First-principles data

At the PBE0 level, ScPb2NbO6 [Amm2] shows a calculated energy gap of 4.47 eV. Experiment gives ScPb2NbO6 (alloy, Pm-3m) a band gap of 3.2 eV (optical absorption edge).
At the GGA-PBEsol level, an isolated sheet of tungsten disulphide shows an EA of 3.80 eV.
At the GGA-PBEsol level, ZrSi₅C₆ [No. 156] shows a formation energy of -0.14 eV per atom.
At the LDA level, ordered AlAs₀.₇₅Sb₀.₂₅ [No. 8] (+4.5% biaxial strain in the (010) plane, other dimensions held) shows a calculated direct band gap of 0.524 eV.
According to PBE+U, MnAg₆O₄ [No. 137] has a volume of 15.7 A^3/atom.
At the SCAN level, Ti₂SnPb₃O₉ [No. 25] (remark: doubtful: it includes the strain energy of another functional's geometry) shows a formation energy of -2.28 eV per atom.
According to PET-OMat-S (machine-learned potential), Ni₉PdFeMn [No. 38] has a bulk modulus B_0 of 182 GPa.
At the GGA-PBE level, hexagonal diamond Si [P63/mmc] shows a θ_D from elastic constants of 626.6 K. When Si (3-layer polytype, Fd-3m) is measured, the Debye temperature is 625 K (calorimetric, fitted where Cm = half of 3R).